Simulation summary

Ga2SeS in P63mc, sheet, 1 layer by r2SCAN+D3(BJ) (remark: doubtful) => VBM depth below vacuum 6.48 eV
B1 cesium fluoride, (110) facet, film thickness 8.4 Å by PBEsol => VBM depth below vacuum 5.22 eV
trigonal MoSi4C5 in P3m1, Sb_Si defect (site 4 of 4), site fraction 1/16 by WC => mean density of states in a window of roughly ±0.4 eV centred on E_F 0.230 states/eV per atom
Ca2P in R-3m, (10-11) surface, 14.2 Å film by PBEsol => work function 2.61 eV
hexagonal MoHfN2 in P-6m2, (11-20) facet, film thickness 8.9 Å by PBE (remark: doubtful: it includes the strain energy of another functional's geometry) => surface energy σ 1.30 J m⁻²
wolframite-type scandium tantalate in P2/c, (001) facet, film thickness 10.2 Å by PBEsol => mean distance to the closest neighbouring atom 1.929 Å, slab thickness between the outermost nuclei 9.336 Å, min. internuclear distance 1.839 Å
tetragonal diplatinum silicide, (101) facet, film thickness 9.9 Å by revPBE => work function 4.69 eV [expt.: Pt2Si (I4/mmm): work function = 5.6 eV (approximate mid-value of reported values)]
monoclinic Al3Ga2P4As in Cm, As_Al^{×} defect (site 3 of 3), cell size N_atoms = 30 by PBE0@PBE (remark: doubtful) => calculated largest energy gap near the Fermi level 1.115 eV
rhombohedral RuMgN2 in R3m, (11-20) facet, film thickness 6.5 Å by PBEsol => work function 3.78 eV
TaWN2 in Imm2, (100) surface, 4.4 Å film by PBE => mean density of states in a window of roughly ±0.2 eV centred on E_F 0.881 states/eV per atom
NiAs-type SnCu in P63/mmc, neutral Sn-on-Cu antisite, 32-atom cell, Cu-rich by PET-OMat-S (machine-learned potential) => formation enthalpy 0.84 eV
tetragonal GaInAg2Se4 in I-4, In_Ag^{×} defect (site 2 of 2), 32-atom cell, chemical potentials of the pure elements by PBE+D3 (remark: doubtful: it includes the strain energy of another functional's geometry) => formation enthalpy 1.21 eV
cubic MoTa in Pm-3m, (110) facet, film thickness 18.1 Å by PBE (remark: doubtful: it includes the strain energy of another functional's geometry) => surface energy σ 2.68 J m⁻²
beta-HgS in F-43m by LDA (remark: doubtful) => isotropic shear modulus μ (Hill approximation) 13.76 GPa, Young's modulus (Voigt–Reuss–Hill average) 38.63 GPa, elastic stiffness c11 75.11 GPa, elastic stiffness c12 62.78 GPa, elastic stiffness c44 23.35 GPa, Poisson's ratio from the Hill-averaged bulk and shear moduli 0.404 [expt.: C11 = 81.3 GPa (β, 300 K), C12 = 62.2 GPa (cubic), C44 = 26.4 GPa (β, 300 K)]
trigonal PbGe3 in P3m1 by PBE => mean density of states in a window of roughly ±0.2 eV centred on E_F 0.129 states/eV per atom
2H beta-gallium(II) selenide, isolated sheet, 3 monolayers by HSE06@PBE => VBM depth below vacuum 5.71 eV [expt.: GaSe (P-6m2): ionisation energy = 5.4 eV (ultraviolet photoemission in ultrahigh vacuum)]